When NaLu₂HF₆ (space group P3) is calculated with PBEsol ΔSCF, scaled to measurement, the estimated energy of the first Ce³⁺ 4f–5d absorption band is 4.14 eV.
We ran PBEsol ΔSCF estimate, scaled to measurement on BaP2N4 (space group Imm2) and found that its estimated energy of the first Ce³⁺ 4f–5d absorption band is 3.68 eV.